First-principles data

MgCdSe2 (P-4m2), -3.6% biaxial strain in the (001) plane
functional: GGA-PBEsol
energy relative to the unstrained structure: 10.20 meV atom⁻¹
mean in-plane normal stress in the tension-positive convention: -1.703 GPa

delafossite copper gallium oxide (R-3m)
functional: HSE
computed minimum direct energy gap: 3.825 eV
observed: CuGaO2 (Pna21): optical gap = 1.47 eV (at an unstated temperature, by diffuse reflectance, on a powder)

O1 Sr3 Y1 (Pm-3m)
functional: GGA-PBEsol
density of electronic states g(E) within roughly 0.2 eV on either side of the Fermi level: 1.037 states/eV per atom
shear modulus (VRH average): 14.75 GPa
modulus of elasticity (Hill average): 38.22 GPa
elastic stiffness coefficient c11: 37.52 GPa
elastic stiffness coefficient c12: 28.05 GPa
elastic stiffness coefficient c44: 30.05 GPa

gallium vanadate (GaVO4) (I-4)
functional: HSE
ΔHf: -2.3 eV atom⁻¹

Al2 Ca3 Te6 (R3)
functional: r²SCAN+D4
computed minimum direct energy gap: 1.232 eV

L21 LuAu2In
functional: DFT-LDA
mean atomic volume: 19 A^3/atom
observed: volume = 19.84 Å³/atom (diffraction)

ZrW3S7Se (P3m1)
functional: optB88-vdW
ΔHf: -0.9 eV atom⁻¹

Lu2 Ni3 Ru1 (R-3m), biaxial ε∥ = -1.2%, (10-10) plane
functional: WC
mean atomic volume: 15 A^3/atom